First-principles data

Crystal; Space group; Case; Theory; Remark; Result; observed
TiV2WN4; Pmm2; +0.8% biaxial strain in the (001) plane; GFN1-xTB (tight binding); -; "energy relative to the unstrained cell 2.067 meV/atom; mean in-plane stress, positive in tension 4.700 GPa"; -
tetragonal ordered Zr0.5Ti0.5O2; I-4m2; -1% biaxial strain in the (001) plane; MACE-MPA-0+D3(BJ) (machine-learned potential); without LO-TO splitting; top optical phonon 639 cm-1; unstrained Zr0.5Ti0.5O2 (alloy, Pbcn): highest zone-centre phonon 799 cm⁻¹ (Raman spectroscopy)
cubic SrMgFeH6; F-43m; on the lattice of BaMgFeH6; SevenNet-0 (machine-learned potential); without LO-TO splitting; top optical phonon 1862 cm-1; -
monoclinic ordered HgS0.75Se0.25; C2/m; -; DFT (PBE); -; density of states within about 0.2 eV of the Fermi level 0.452 states/eV per atom; -
cubic SrCaHf2O6; Fm-3m; -; DFT (PBE); doubtful; hole mass (harmonic mean over directions) 1.274 m_e; -
Cu2CdSiSe4; I-4; +1% uniaxial strain along [001]; DFT (PBEsol); -; calculated smallest direct gap 0.404 eV; -
monoclinic CrCoNi2B4; Pm; -0.75% biaxial strain in the (001) plane; DFT (PBE); -; volume 8.1 Å³/atom; -
Ba2OI2; Ibam; -; MACE-MPA-0 (machine-learned potential); -; energy of formation -2.34 eV/atom; -
tetragonal HfGeN2; P4/mmm; -; PET-OMat-S (machine-learned potential); -; volume 11.9 Å³/atom; -
tetragonal Ti3Si; P42/n; -; DFT-LDA; -; density of states within about 0.4 eV of the Fermi level 1.210 states/eV per atom; -
rhombohedral Li7NbO6; R3; -; DFT (PBEsol); -; hole mass (harmonic mean over directions) 1.201 m_e; -
aluminum nitride; -; atomically thin sheet, -0.8% uniaxial strain along a shortest lattice vector; DFT (PBEsol); -; electron affinity 2.43 eV; -
tetragonal PtZnSb3; I4mm; -; LDA (VWN); -; density of states within about 0.2 eV of the Fermi level 0.518 states/eV per atom; -
VWO5; Cc; -; DFT (PBE); -; net moment 0.14 μB/atom; -
rhombohedral ordered Hg0.5Zn0.5Te; R3m; -; AM05; -; volume 31.1 Å³/atom; -
ordered Cd0.5Zn0.5Cl2; -; atomically thin sheet; DFT (PBEsol); -; calculated band gap 4.14 eV; -
SnSi5; I-4m2; -; GFN1-xTB (tight binding); -; bulk modulus 81 GPa; -
CuAu-type In0.5Ga0.5P; -; -; GW (G0W0@PBE); -; calculated band gap 1.70 eV; "In0.5Ga0.5P (phase not stated): band gap 1.86 eV (lattice-matched to GaAs; varies with ordering)"
tetragonal SiZrCN; P4/mmm; -; DFT (PBEsol); -; "density of states within about 0.2 eV of the Fermi level 0.165 states/eV per atom; mean Fermi velocity 10.74 10⁵ m/s; shear modulus (Hill average) 157.1 GPa; Young's modulus (Hill average) 380.4 GPa; elastic constant C11 603.9 GPa; elastic constant C12 89.25 GPa"; -
tetragonal Cd2PbSe3; I-4m2; -; DFT (PBE); -; volume 33.0 Å³/atom; -
tetragonal InAl2As3; I-4m2; -; DFT-LDA; without LO-TO splitting; top optical phonon 372 cm-1; -
monoclinic RuRh; C2/m; -1.6% biaxial strain in the (100) plane; DFT (PBE); -; volume 13.6 Å³/atom; -
orthorhombic ordered PbS0.25Se0.75; Pmm2; -; SCAN; -; calculated band gap 0.57 eV; -
tetragonal Eu5Ga2B8; P4/mbm; -; PBE+U; -; volume 17.1 Å³/atom; -